Calculated properties

2H-stannic sulfide (P-3m1) by r²SCAN+rVV10 => volume per atom 23.0 Å^3/atom
TiZr2Pt (Ama2) by PET-OMAD-S (machine-learned potential) (remark: without LO-TO splitting) => highest phonon wavenumber at q = 0 (without LO–TO splitting) 266 cm^-1
AgCd2GaS4 (I-42m) by mTASK => effective mass of electrons 0.22 mₑ
Hg4ZnSe5 (R3m) by DFT-PBEsol => compression modulus 53 GPa
LaRhAl5 (P4/mmm) by DFT-HSE06 => density of electronic states g(E) within roughly 0.2 eV on either side of the Fermi level 0.215 states/eV per atom
tungsten dinitride (WN2) (P-6m2), +1.2% equibiaxial strain in (10-10) by DFT-PBEsol => volume per atom 9.6 Å^3/atom [experiment: unstrained WN2 (R-3m): volume = 13.18 Å³/atom (diffraction)]
cubic elpasolite Cs2KInCl6 by WC => computed minimum vertical band gap 3.443 eV
Al2SeS (R3m) by PET-OMAD-S (machine-learned potential) => isotropic shear modulus μ (Hill approximation) 16.69 GPa, Hill Young's modulus EH 39.76 GPa, C11 92.06 GPa, C12 23.65 GPa, C13 5.12 GPa, C33 14.77 GPa